[HSE06] GaIn3As4 in P-3m1: volume = 22.1 Å³/atom
[r2SCAN+D3(BJ)] Hg3Zn3SeS3Te2 in Cm: energy of formation = -0.46 eV/atom
[MACE-MPA-0 (machine-learned potential)] Ti2V2GeSi in P4mm: energy of formation = -0.64 eV/atom
[r2SCAN] LaCo2Ag in P4/mmm: lowest optical phonon at the zone centre (negative if imaginary) = 50.30 cm⁻¹
[PET-OMat-S (machine-learned potential)] β-Ga2O3, pressurized to 15 GPa: mean lattice thermal conductivity at 300 K = 20.06 W/(m K), mean lattice thermal conductivity at 300 K with a single isotope of each element = 20.34 W/(m K); vs experimental value: Ga2O3 (β, C2/m) at ambient pressure: thermal conductivity = 21 W/(m K)
[PBEsol] Ba2ScRuO6 in Fm-3m (remark: not the ground state): lowest optical phonon at the zone centre (negative if imaginary) = 116.4 cm⁻¹
[PBEsol] TaNb5N3 in Cm: bulk modulus = 281 GPa
[SOGGA11-X] alpha-quartz SiO2, uniaxially strained by +0.5% along [0001]: calculated smallest direct gap = 9.940 eV; vs experimental value: unstrained SiO2 (P42/mnm): optical gap = 8.75 eV (single crystal, 290 K, optical absorption threshold)
[rev-vdW-DF2] HfIrCu in Cmcm: volume = 16.2 Å³/atom
[HSE06] BeHg3TeS3 in R3m: calculated band gap = 1.21 eV
[LDA] MoSn2Se6 in C2/m: net moment = 0.00 μB/atom
[PBEsol] Ru4CN2O in P2/m (remark: without LO-TO splitting): top optical phonon = 552 cm-1
[PBEsol] Hf2CSi in Pmn21: bulk modulus = 69 GPa
[r2SCAN] LiGaCl4 in I-4 (remark: doubtful: it relaxed to a cell whose proportions differ from the given one's by over 8%): energy of formation = -1.61 eV/atom
[PBEsol] PbGe in C2/m, pressurized to 2 GPa: volume = 30.0 Å³/atom
[PBEsol] Hg2Zn2Se3Te in Pm: shear modulus (Hill average) = 18.42 GPa, Young's modulus (Hill average) = 49.52 GPa, Poisson's ratio (Hill average) = 0.344, longitudinal speed of sound in a polycrystal = 3.343 km/s, transverse speed of sound in a polycrystal = 1.630 km/s, elastic Debye temperature = 182.1 K
[HSE06] CoSi in P21/c: calculated band gap = 0.00 eV
[LDA] CsPbO6I in P312, pressurized to 10 GPa: mean electronic relative permittivity = 3.656, long-wavelength refractive index (mean over directions) = 1.912
[HSE12] Ba2AgCu2 in R-3m: calculated band gap = 0.00 eV
[PET-OMat-S (machine-learned potential)] BaCd2Sb in P4mm: volume = 34.3 Å³/atom
[HSE06] Zr3Ga in P63/mmc (remark: without LO-TO splitting): top optical phonon = 234 cm-1
[PET-OMat-S (machine-learned potential)] Ca2Ni3P4 in P-4m2 (remark: without LO-TO splitting): top optical phonon = 379 cm-1
[r2SCAN] K2NiF4-type Ba2SnO4, +0.8% biaxial strain parallel to (001): static permittivity = 18.2
[HSE06] perovskite GdScO3, uniaxially strained by +1% along [100]: lowest optical phonon at the zone centre (negative if imaginary) = 83.78 cm⁻¹